Computed values

[DFT (r2SCAN)] Pd2Si in P-62m: cell volume per atom = 14.2 A^3/atom [observed: volume = 13.94 Å³/atom (diffraction)]
[evGW0@PBEsol] Cd₃Zn₂Se₄Te in Imm2: calculated Eg^dir = 1.200 eV
[DFT (PBEsol)] Co7Al in Fm-3m, +1.5% biaxial strain in the (001) plane: net magnetic moment μ = 1.20 μ_B/atom
[DFT (PBEsol)] CuCaAlSe₃ in Cm: calculated VBM–CBM gap = 0.70 eV
[DFT (r2SCAN)] MoNiCu₅ in Cm, keeping the CoNiCu₅ lattice: mean density of states in a window of roughly ±0.2 eV centred on EF = 0.658 states/eV per atom
[MACE-MPA-0 (machine-learned potential)] Au2B2S2TeSe in C2: bulk modulus = 66 GPa
[hybrid DFT (HSE06)] L1₂-ordered Pt₃Ag, +1.5% [111] uniaxial strain: mean density of states in a window of roughly ±0.2 eV centred on EF = 0.552 states/eV per atom
[r2SCAN+D3(BJ)] SbOI₃ in C2/m: density = 5.468 g/cm3, mean nearest-neighbor separation = 2.505 Å, unit-cell parameter a = 14.52 Å, length of lattice vector b = 3.924 Å, c lattice constant = 12.61 Å, β (conventional cell) = 118.7 °
[MACE-MPA-0+D3(BJ) (machine-learned potential)] Ag₂SiO₃ in P2₁2₁2₁, +0.8% [010] uniaxial strain: strain-induced change in total energy = 0.080 meV per atom, σ_uniaxial (tensile > 0) = 0.223 GPa
[hybrid DFT (HSE06)] CsTiSe₂ in C2/c, (100) plane strained biaxially by -1%: maximum spin magnetic moment on a single atom = 0.902 Bohr magnetons, strain-induced change in total energy = 1.006 meV per atom, avg. in-plane stress (+ = tension) = -0.368 GPa
[DFT (r2SCAN)] HfTi₂N₂ in Immm: mean density of states in a window of roughly ±0.2 eV centred on EF = 0.388 states/eV per atom, GH = 142.2 GPa, E_VRH = 348.8 GPa, isotropic Poisson ratio (VRH) = 0.227, longitudinal wave velocity of the polycrystalline aggregate = 7.022 km/s, polycrystalline shear wave velocity = 4.175 km/s
[DFT (r2SCAN)] ordered Be₂Hf₀.₂₅Ti₀.₇₅ in Fmmm, keeping the Be₈HfZr₃ lattice: mean nearest-neighbor separation = 2.352 Å, avg. NN distance at the Ti site (12 neighbors) = 2.717 Å